DFT results

PBEsol predicts that Cu3Si (Pm-3m) has a formation energy of -0.10 eV/atom. In the lab, Cu3Si (phase not stated) shows a formation enthalpy of -13.6 kJ/mol. r2SCAN predicts that the (110) surface of Ba4PtAg2 (C2/m) (13.5 Å film) has a calculated band gap of 0.00 eV. HSE06 predicts that Te substituting for Nb in GdNbO4 (C2/c) (1 in 4) has a calculated widest gap near the Fermi level of 2.044 eV, a calculated gap between filled and empty levels of 1.323 eV, a net spin moment of the cell of 27 μB and a largest spin moment on one atom of 6.843 μB. In the lab, GdNbO4 (C2/c) shows an optical gap of 4.93 eV (from a fit that allows for excitons, at an unstated temperature, by diffuse reflectance, on a powder). r2SCAN gives a neutral silver antisite on the indium site in Ag9In2Ga (P4/mmm) (24-site supercell) a density of states within about 0.4 eV of the Fermi level of 0.299 states/eV per atom. HSE06 predicts that Y2MnS4 (Cmc2_1) (remark: not the ground state) has a calculated widest gap near the Fermi level of 1.531 eV, a calculated gap between filled and empty levels of 1.531 eV and a largest spin moment on one atom of 4.546 μB. r2SCAN+rVV10 gives a neutral molybdenum antisite on the phosphorus site in CoMoP2 (P6_3/mmc) (32-site supercell) a density of states within about 0.4 eV of the Fermi level of 0.362 states/eV per atom. HISS gives the (010) surface of Y2NiGe (P2_1/m) (4.1 Å thick film) a calculated smallest direct gap of 0.482 eV. r2SCAN+rVV10 gives the (010) surface of NaCoNi2O6 (C2/m) (12.5 Å thick film) an electron affinity of 5.28 eV. bond-order (force field) gives Cd4ZnTe5 (Cm) a lowest optical phonon at the zone centre (negative if imaginary) of 52.84 cm⁻¹. HSE06 predicts that the (100) surface of Ag3AsS4 (I-42m) (5.6 Å thick film) has an electron affinity of 3.85 eV. rMS-RPBEl gives a substitutional cobalt impurity at the rhodium site in Ti5Rh3 (Im-3m) (1-in-12 replacement) a density of states within about 0.4 eV of the Fermi level of 1.081 states/eV per atom. HISS gives plumboselite (Pb3SeO5) a calculated smallest direct gap of 3.913 eV. r2SCAN gives a substitutional silicon impurity at the manganese site in Cu3Au-type MnPt3 (1-in-8 replacement) a density of states within about 0.4 eV of the Fermi level of 0.673 states/eV per atom, a spin polarisation near the Fermi level of 13.83 %, a net spin moment of the cell of 31.71 μB and a largest spin moment on one atom of 4.140 μB. LDA predicts that a nanosheet of SbP (R3m) (1 monolayer) has a calculated smallest direct gap of 1.950 eV. r2SCAN+SOC predicts that a substitutional titanium impurity at the vanadium site in Hf2VN3 (P-3m1) (1-in-4 replacement) (remark: doubtful: it includes the strain energy of another functional's geometry) has a substitution energy of -1.74 eV. HSE06 gives the (100) surface of stannite Cu2HgGeTe4 (6.1 Å thick film) a calculated band gap of 1.09 eV. r2SCAN predicts that the (010) surface of Ti5Ge (Cmmm) (6.4 Å film) has a density of states within about 0.2 eV of the Fermi level of 1.939 states/eV per atom. LDA gives a neutral Ni vacancy (11-fold site) in Ni8InSn2 (Immm) (33-atom cell, from the pure elements) (remark: doubtful: it includes the strain energy of another functional's geometry) a formation energy of 1.03 eV. r2SCAN gives a neutral arsenic vacancy defect (next to 4 In) in In2Al3PAs4 (R3m) (40-site supercell) a mean outward shift of the defect site's first shell of neighbours of -0.277 Å and a largest shift of a host atom of 0.491 Å. SevenNet-0 (machine-learned potential) predicts that a substitutional ruthenium impurity at the tantalum site in β-Li3TaO4 (1-in-4 replacement) has a substitution energy of 7.57 eV. r2SCAN gives the (100) surface of In2Ga3As2Sb3 (Imm2) (6.5 Å thick film) a mean distance to the nearest neighbour of 2.609 Å, a distance between the film's outermost nuclei of 5.084 Å and a shortest distance between two atoms of 2.446 Å. PBEsol gives I substituting for Te (site 1 of 3) in TiSn3S4Te4 (Cm) (1 in 8) a substitution energy of -0.85 eV. PBEsol predicts that a substitutional zinc impurity at the copper site in CuSnSb (F-43m) (1-in-8 replacement) (remark: doubtful) has a substitution energy of 0.37 eV. r2SCAN predicts that HfZr2Ga2 (P4/mbm) has a volume of 19.7 Å³/atom. PBEsol gives a substitutional barium impurity at the cesium site in CsRbH2 (P4/mmm) (1-in-8 replacement) a substitution energy of 0.58 eV. PBEsol+DMFT predicts that Pd substituting for Co (8-fold site) in MnCo3Ga4 (P4/mmm) (1 in 12) has a largest lasting moment of a d shell in the paramagnet of 2.396 μB and a largest instantaneous moment of a d shell of 2.870 μB. HSE06 predicts that a substitutional zinc impurity at the copper site in Cu2GeS2Se (Imm2) (1-in-10 replacement) has a density of states within about 0.4 eV of the Fermi level of 0.088 states/eV per atom. HSE06 predicts that a neutral gold antisite on the silver site (10-fold site) in Au8Ag3Ga2 (Cmmm) (26-site supercell) has a density of states within about 0.4 eV of the Fermi level of 0.266 states/eV per atom. HSE06 gives a substitutional scandium impurity at the zirconium site in Hf3Zr3In (P6_3/m) (1-in-12 replacement) a density of states within about 0.4 eV of the Fermi level of 0.699 states/eV per atom. rev-vdW-DF2 gives a substitutional aluminum impurity at the silicon site in TaNiSi (R-3m) (1-in-8 replacement) a density of states within about 0.4 eV of the Fermi level of 0.562 states/eV per atom. PBEsol predicts that MgCu2Zn6 (C2/m) has a volume of 13.7 Å³/atom. PBEsol gives Hg2Zn3S3Te2 (Cm) a calculated band gap of 0.00 eV.